{"compound": "AlB2N3", "space_group": "No. 8", "system": "shear strain of +1.2% between the [010] and [100] directions", "method": "HSE06@PBE", "computed smallest direct gap [eV]": 4.620}
{"compound": "anatase hafnia", "space_group": "No. 141", "system": "+1% biaxial strain parallel to (001)", "expt.": "unstrained HfO2 (monoclinic, P21/c): smallest direct gap = 5.61 eV (powder, 300 K, diffuse reflectance)", "method": "HSE06@PBE", "computed smallest direct gap [eV]": 6.458}
{"compound": "Ga3AlN4", "space_group": "Pm", "system": "+1% biaxial strain in the (001) plane", "expt.": "Ga3AlN4 (alloy, P63mc): band gap = 3.95 eV (film, 106 nm, 300 K, spectroscopic ellipsometry)", "method": "GGA-PBEsol", "computed smallest direct gap [eV]": 2.235}
{"compound": "SiSn", "space_group": "P3m1", "method": "SCAN", "computed smallest direct gap [eV]": 0.579}
{"compound": "Mg2CdZn3Se6", "space_group": "No. 156", "method": "PBE0@PBE", "computed smallest direct gap [eV]": 2.794}
{"compound": "bismuth telluride", "space_group": "No. 166", "system": "+0.8% biaxial strain parallel to (0001)", "expt.": "unstrained Bi2Te3 (R-3m): smallest direct gap = 0.18 eV", "method": "GGA-PBE", "computed smallest direct gap [eV]": 0.212}
{"compound": "MgCdS2", "space_group": "P3m1", "system": "+4.5% uniaxial strain along [11-20]", "method": "HSE06@PBE", "computed smallest direct gap [eV]": 2.711}
{"compound": "Pb2HfTiO6", "space_group": "No. 99", "method": "GW (G0W0@PBE)", "computed smallest direct gap [eV]": 3.592}
{"compound": "zinc blende aluminum nitride", "system": "(110)-plane biaxial strain: +1.6%, cell clamped out of plane", "expt.": "AlN (F-43m): smallest direct gap = 5.93 eV (film, spectroscopic ellipsometry)", "method": "HSE06@PBE", "computed smallest direct gap [eV]": 4.958}
{"compound": "SrPbTi2O6", "space_group": "Pmm2", "method": "r2SCAN meta-GGA", "computed smallest direct gap [eV]": 2.602}
{"compound": "CdTeMoO6", "space_group": "No. 113", "system": "-3% biaxial strain parallel to (001)", "expt.": "unstrained CdTeMoO6 (tetragonal, P-421m): band gap = 3.59 eV", "method": "HSE06@PBE", "computed smallest direct gap [eV]": 4.534}
{"compound": "Sc3InAl2N6", "space_group": "Cm", "system": "+1.5% biaxial strain in the (001) plane", "method": "WC", "computed smallest direct gap [eV]": 1.175}
{"compound": "calcium chloride", "space_group": "No. 225", "expt.": "CaCl2 (Pnnm): band gap = 10.5 eV (single crystal, XPS and quantum yield)", "method": "r2SCAN meta-GGA", "computed smallest direct gap [eV]": 5.367}
{"compound": "HfSi2O6", "space_group": "C222", "system": "on the lattice of TiSi2O6", "method": "GGA-PBEsol", "computed smallest direct gap [eV]": 5.248}
{"compound": "K2Au2I3Br3", "space_group": "No. 42", "system": "constrained to the K2Au2I3Cl3 lattice", "method": "HSE06 hybrid DFT", "computed smallest direct gap [eV]": 0.683}
{"compound": "Sb2Te2Se", "system": "two-dimensional structure, under an in-plane biaxial strain of +1%", "method": "HSE06@PBE", "computed smallest direct gap [eV]": 1.329}
{"compound": "Ga2SeS", "system": "two-dimensional structure, under an in-plane biaxial strain of +1%", "method": "HSE03", "computed smallest direct gap [eV]": 2.965}
{"compound": "CsSnClIBr", "space_group": "P4/mmm", "method": "PBE0@PBE", "computed smallest direct gap [eV]": 1.445}
{"compound": "In4Ga4SSe7", "space_group": "Pm", "system": "+2.4% uniaxial strain along [010]", "method": "HSE06@PBE", "computed smallest direct gap [eV]": 1.013}
{"compound": "CdSn3O4", "space_group": "No. 8", "method": "HSE06@PBE", "computed smallest direct gap [eV]": 1.637}
{"compound": "SnGeO4", "space_group": "Pmn21", "system": "+2% uniaxial strain along [100]", "method": "PBE0@PBE", "computed smallest direct gap [eV]": 3.370}
{"compound": "cristobalite-type boron arsenate", "space_group": "No. 82", "method": "HSE03", "computed smallest direct gap [eV]": 6.599}
{"compound": "Bi2Te2Se", "space_group": "No. 160", "expt.": "Bi2Te2Se (R-3m): band gap = 0.3 eV", "method": "GW (G0W0@PBEsol)", "computed smallest direct gap [eV]": 0.606}
{"compound": "Mg2LuTaO6", "space_group": "No. 123", "method": "HSE03", "computed smallest direct gap [eV]": 1.589}
{"compound": "KCdCO3F", "space_group": "No. 187", "expt.": "optical gap = 5.11 eV (powder, diffuse reflectance)", "method": "B3LYP", "computed smallest direct gap [eV]": 3.830}
{"compound": "SnSi5C6", "space_group": "P3m1", "system": "+3% uniaxial strain along [0001]", "method": "HSE06@PBE", "computed smallest direct gap [eV]": 2.972}
{"compound": "WMoSe4", "system": "two-dimensional structure", "method": "HSE06@PBE", "computed smallest direct gap [eV]": 2.119}
{"compound": "SrSnTi2O6", "space_group": "P4/mmm", "method": "r²SCAN+rVV10", "computed smallest direct gap [eV]": 1.877}
{"compound": "germanium nitride", "space_group": "No. 159", "system": "(0001)-plane biaxial strain: +4.5%, cell clamped out of plane", "method": "PBE0", "computed smallest direct gap [eV]": 3.376}
{"compound": "γ-indium monoselenide", "expt.": "smallest direct gap = 1.35 eV (rhombohedral)", "method": "DFT-LDA", "remark": "doubtful: the gap is so narrow that the bands may be crossed or inverted", "computed smallest direct gap [eV]": 0.098}
{"compound": "SnS", "space_group": "F-43m", "expt.": "SnS (orthorhombic layered, Pnma): smallest direct gap = 1.33 eV (single crystal, 300 K, spectroscopic ellipsometry)", "method": "r2SCAN meta-GGA", "remark": "doubtful: the gap is so narrow that the bands may be crossed or inverted", "computed smallest direct gap [eV]": 0.692}
{"compound": "yttrium orthoaluminate", "space_group": "No. 167", "system": "-3.6% axial strain along [0001] at fixed cross-section", "method": "GGA-PBE", "computed smallest direct gap [eV]": 4.901}